Simulation summary

| Formula | Space group | Case | Method | Remark | Result | measured |
|---|---|---|---|---|---|---|
| La₅TeZn₂ | No. 140 | neutral Teᵢ defect, 32-atom cell | r2SCAN+D4 | - | near-Fermi-level density of states (DOS, window half-width ≈ 0.4 eV) 0.936 states/eV per atom | - |
| MgO₈Ta₂Ti | No. 5 | Al(Ti) defect, 1 in 4 | DD-RSH-CAM | - | calculated max. energy gap near E_F 4.148 eV; calculated HOMO-LUMO gap 0.274 eV; net spin magnetization integrated over the cell 1 Bohr magnetons; maximum local spin moment 0.347 Bohr magnetons | - |
| AlIn₄P₄Sb(100) surface | No. 44 | 8.4 Å film | DFT-PBEsol | - | ionization potential (IP) 4.65 eV | - |
| Ga₂Si₂Sr(11-20) surface | No. 164 | 6.3 Å film | DFT (LDA) | - | E_vac − E_F 3.72 eV | - |
| Mg3La4Y | P4/mmm | - | DFT-PBEsol | - | near-Fermi-level density of states (DOS, window half-width ≈ 0.4 eV) 1.179 states/eV per atom | - |
| hexagonal diplatinum silicide | - | - | PBEsol+SOC | doubtful | near-Fermi-level density of states (DOS, window half-width ≈ 0.4 eV) 0.240 states/eV per atom | - |
| Hf2MoZn2 | Cmmm | (100) surface, 3.6 Å film | DFT-HSE06 | - | near-Fermi-level density of states (DOS, window half-width ≈ 0.2 eV) 0.645 states/eV per atom | - |
| BCo₂Ni(100) surface | No. 82 | 8.4 Å film | DFT-r2SCAN | - | near-Fermi-level density of states (DOS, window half-width ≈ 0.2 eV) 0.581 states/eV per atom; degree of spin polarisation around E_F -41.11 %; maximum local spin moment 1.943 Bohr magnetons | - |
| AsP₃ | - | Pb(As) defect in a sheet, 1 in 12 | DFT-r2SCAN | doubtful | substitutional energy 1.12 eV | - |
| Au₂PtZn | No. 119 | - | DFT-PBEsol | - | a-axis lattice constant 3.995 angstrom; cell length c 7.838 angstrom | - |
| Ge₂In₃Mg₃Ni | No. 157 | neutral Ge(Mg) defect, 27-atom cell, from the pure elements | r2SCAN+rVV10 | doubtful: it includes the strain energy of another functional's geometry | E_f 1.09 eV | - |
| O₃Rb₂Sn₂ | No. 166 | - | B3LYP | - | calculated max. energy gap near E_F 2.314 eV; calculated HOMO-LUMO gap 2.314 eV | - |
| In5Sn | R32 | (10-10) surface, 6.6 Å film | DFT-r2SCAN | doubtful: it includes the strain energy of another functional's geometry | γ_surf 0.30 J m-2 | - |
| rhombohedral antimony telluride | No. 166 | Cr(Sb) defect, 1 in 14 | HSE06+D3(BJ) | doubtful: the step to a band edge, which was taken from another method's bands, may not hold here | calculated max. energy gap near E_F 0.235 eV; calculated HOMO-LUMO gap 0.235 eV | undoped Sb2Te3 (R-3m): band gap 0.28 eV |
| Mn₃Sb₂ | No. 166 | - | DFT-PBEsol | without LO-TO splitting | ω_max(Γ) 277 cm-1 | - |
| scheelite-type zirconium silicate | - | B(Si) defect, 1 in 10 | optB88-vdW | - | calculated max. energy gap near E_F 3.877 eV; calculated HOMO-LUMO gap 0.000 eV | undoped ZrSiO4 (body-centred tetragonal, I41/amd): band gap 6.5 eV (approximate) |